Calculated properties

Within r2SCAN meta-GGA, Cu5Ni2O8 (space group Immm, orthorhombic) is found to have a maximum local moment m_max of 0.67 Bohr magnetons, a spontaneous magnetization of 0.06 T and a magnitude of the spin polarization at the Fermi level of 70 %.
CoOsIr (space group P-3m1, trigonal) was studied in DFT (PBEsol), where its maximum local moment m_max equals 1.62 Bohr magnetons, its spontaneous magnetization equals 0.01 T, its magnitude of the spin polarization at the Fermi level equals 6 % and its lowest energy among non-FM spin configurations, referenced to FM equals -30 meV per magnetic atom.
Within r2SCAN meta-GGA, nickel(IV) fluoride (space group C2/m, monoclinic) is found to have a maximum local moment m_max of 2.11 Bohr magnetons and a spontaneous magnetization of 0.40 T.
Ta2Co3Si (space group P63/mmc, hexagonal) was studied in r2SCAN meta-GGA, where its maximum local moment m_max equals 0.08 Bohr magnetons, its spontaneous magnetization equals 0.06 T, its magnitude of the spin polarization at the Fermi level equals 12 % and its lowest energy among non-FM spin configurations, referenced to FM equals 0.0 meV per magnetic atom.
Within r²SCAN+U, MnRhF6 (space group P-1) is found to have a maximum local moment m_max of 3.40 Bohr magnetons and a spontaneous magnetization of 0.00 T.
NpB3 (space group R-3m, rhombohedral) was studied in DFT (PBE), where its maximum local moment m_max equals 2.93 Bohr magnetons, its spontaneous magnetization equals 0.00 T, its magnitude of the spin polarization at the Fermi level equals 0.0 % and its lowest energy among non-FM spin configurations, referenced to FM equals -9 meV per magnetic atom.
LiMnF4 (space group P2/c) was studied in r2SCAN meta-GGA, where its maximum local moment m_max equals 3.22 Bohr magnetons, its spontaneous magnetization equals 0.00 T and its lowest energy among non-FM spin configurations, referenced to FM equals -1 meV per magnetic atom.
CsFeSe2 (space group C2/c, monoclinic) was studied in HSE06 hybrid DFT, where its maximum local moment m_max equals 3.68 Bohr magnetons and its spontaneous magnetization equals 0.00 T.
Within r2SCAN meta-GGA, HfMn6Be6 (space group C2/m) is found to have a maximum local moment m_max of 2.86 Bohr magnetons, a spontaneous magnetization of 0.00 T and a magnitude of the spin polarization at the Fermi level of 0.0 %.
Within r²SCAN+rVV10, cubic perovskite KMnF3 (space group Pm-3m) is found to have a maximum local moment m_max of 4.18 Bohr magnetons, a spontaneous magnetization of 0.00 T and a lowest energy among non-FM spin configurations, referenced to FM of -56 meV per magnetic atom. When KMnF3 (Pm-3m) is measured, the ordered moment is 5.1 μB (perovskite, for Mn, neutron diffraction).
barium monoferrite (space group Ima2, orthorhombic) was studied in r²SCAN+U, where its maximum local moment m_max equals 3.65 Bohr magnetons, its spontaneous magnetization equals 0.00 T and its lowest energy among non-FM spin configurations, referenced to FM equals -320 meV per magnetic atom. In the lab, BaFe2O4 (gamma, stuffed tridymite, orthorhombic Cmc2_1, Cmc21) shows an ordered moment of 3.74 μB (for Fe, 300 K, neutron powder diffraction).
KMn4NCl6 (space group P3, trigonal) was studied in r²SCAN+U, where its maximum local moment m_max equals 3.93 Bohr magnetons, its spontaneous magnetization equals 0.00 T and its lowest energy among non-FM spin configurations, referenced to FM equals -112 meV per magnetic atom.